First-principles data

formula; symmetry; case; method; remark; result; experiment
MgCd2GeO4; P3m1; -; MACE-MPA-0 (machine-learned potential); -; lowest optical phonon at the zone centre (negative if imaginary) 32.00 cm⁻¹; -
SiSn; P63mc; +1% biaxial strain in the (0001) plane, other dimensions held; CHGNet 0.3.0 (machine-learned potential); -; lowest optical phonon at the zone centre (negative if imaginary) 10.14 cm⁻¹; -
L12 TiNi3; Pm-3m; -; GGA-PBEsol; -; lowest optical phonon at the zone centre (negative if imaginary) 205.1 cm⁻¹; -
AuCuSn2; R3, no. 146; -; PET-OMAD-S (machine-learned potential); -; lowest optical phonon at the zone centre (negative if imaginary) 52.16 cm⁻¹; -
Ge5Si3; P3m1, no. 156; -; Tersoff (force field); -; lowest optical phonon at the zone centre (negative if imaginary) 78.83 cm⁻¹; -
RhPtAl2; P4/mmm, no. 123; (001)-plane biaxial strain: -2.25%, cell clamped out of plane; GGA-PBEsol; -; lowest optical phonon at the zone centre (negative if imaginary) 115.8 cm⁻¹; -
Al3V3N8; Pm, no. 6; -; SevenNet-l3i5 (machine-learned potential); -; lowest optical phonon at the zone centre (negative if imaginary) 50.16 cm⁻¹; -
Sr4As2O; I4/mmm, no. 139; -; GGA-PBEsol; -; lowest optical phonon at the zone centre (negative if imaginary) 27.81 cm⁻¹; -
TaNbP2; Imm2, no. 44; under biaxial strain of +3% in the (001) plane; PET-OMAD-S (machine-learned potential); -; lowest optical phonon at the zone centre (negative if imaginary) 146.4 cm⁻¹; -
PbCdTe2; P3m1, no. 156; -; SevenNet-l3i5 (machine-learned potential); -; lowest optical phonon at the zone centre (negative if imaginary) 14.16 cm⁻¹; -
Cd3Tl; R-3m; -; MACE-MPA-0 (machine-learned potential); -; lowest optical phonon at the zone centre (negative if imaginary) 17.06 cm⁻¹; -
MgSnZn2O4; P3m1; -; SevenNet-l3i5 (machine-learned potential); -; lowest optical phonon at the zone centre (negative if imaginary) 39.97 cm⁻¹; -
Ni2AuAg; P2/m, no. 10; -; EAM (force field); -; lowest optical phonon at the zone centre (negative if imaginary) 45.91 cm⁻¹; -
zinc-blende AlP; F-43m; +3.38% shear strain between [110] and [001]; GGA-PBE; -; lowest optical phonon at the zone centre (negative if imaginary) 428.3 cm⁻¹; -
Sc2AlN3; Immm; -; GGA-PBE; -; "lowest optical phonon at the zone centre (negative if imaginary) 42.18 cm⁻¹; mean electronic relative permittivity 9.159; long-wavelength refractive index (mean over directions) 3.026"; -
IrCo2; P-3m1, no. 164; -; LDA; not the ground state; lowest optical phonon at the zone centre (negative if imaginary) 111.1 cm⁻¹; -
SnO2; P3_221, no. 154; -; GGA-PBEsol; -; "lowest optical phonon at the zone centre (negative if imaginary) 96.19 cm⁻¹; mean electronic relative permittivity 3.965; long-wavelength refractive index (mean over directions) 1.991"; SnO2 (P42/mnm): electronic permittivity = 4.05 (average over crystal directions), refractive index = 1.997 (at 589 nm)
SnGeSi2O8; C2/m, no. 12; -; rigid-ion Morse (force field); -; lowest optical phonon at the zone centre (negative if imaginary) -185.6 cm⁻¹; -
AgLi2F3; I4/mmm, no. 139; -; PET-MAD-S 1.6 (machine-learned potential); -; lowest optical phonon at the zone centre (negative if imaginary) -199.8 cm⁻¹; -
SnTeO5; Pnma; -; MACE-MPA-0 (machine-learned potential); -; lowest optical phonon at the zone centre (negative if imaginary) -117.2 cm⁻¹; -
In2S3; R-3m, no. 166; under biaxial strain of -1.5% in the (0001) plane; r²SCAN+rVV10; -; lowest optical phonon at the zone centre (negative if imaginary) -68.60 cm⁻¹; -
hcp Pd; P6_3/mmc, no. 194; under biaxial strain of +2% in the (10-10) plane; PET-OMAD-S (machine-learned potential); -; lowest optical phonon at the zone centre (negative if imaginary) 64.56 cm⁻¹; -
TiCoAgAl; P4mm, no. 99; under biaxial strain of -3.6% in the (001) plane; GGA-PBEsol; -; lowest optical phonon at the zone centre (negative if imaginary) 97.41 cm⁻¹; -
NaLiVNbS6; R3, no. 146; -; MACE-MPA-0 (machine-learned potential); -; lowest optical phonon at the zone centre (negative if imaginary) 63.91 cm⁻¹; -
Mg4SnSe4Te; R3m, no. 160; -; PET-OMat-S (machine-learned potential); -; lowest optical phonon at the zone centre (negative if imaginary) 47.52 cm⁻¹; -
Si2GeN4; P2_1/m, no. 11; uniaxial strain ∥ [010]: -2%; PET-OMAD-S+D3(BJ) (machine-learned potential); -; lowest optical phonon at the zone centre (negative if imaginary) 128.7 cm⁻¹; -
In2PAs; P-4m2, no. 115; uniaxial strain ∥ [001]: +0.75%; PET-OMat-S (machine-learned potential); -; lowest optical phonon at the zone centre (negative if imaginary) 59.70 cm⁻¹; -
cubic SrTiO3; Pm-3m, no. 221; uniaxial strain ∥ [001]: -1%; GGA-PBE; -; lowest optical phonon at the zone centre (negative if imaginary) -137.8 cm⁻¹; -
Al3AsSb2; I-4m2, no. 119; -; PET-MAD-S 1.6 (machine-learned potential); -; lowest optical phonon at the zone centre (negative if imaginary) 65.64 cm⁻¹; -
Ag2MnSn; Fm-3m, no. 225; -; PET-OMat-S (machine-learned potential); -; lowest optical phonon at the zone centre (negative if imaginary) 95.25 cm⁻¹; -
Cu2O; Pn-3m, no. 224; -; PBE+D3; -; lowest optical phonon at the zone centre (negative if imaginary) 55.34 cm⁻¹; -
monoclinic InSe; C2/m; -; PBE+D3(BJ); -; lowest optical phonon at the zone centre (negative if imaginary) 51.59 cm⁻¹; -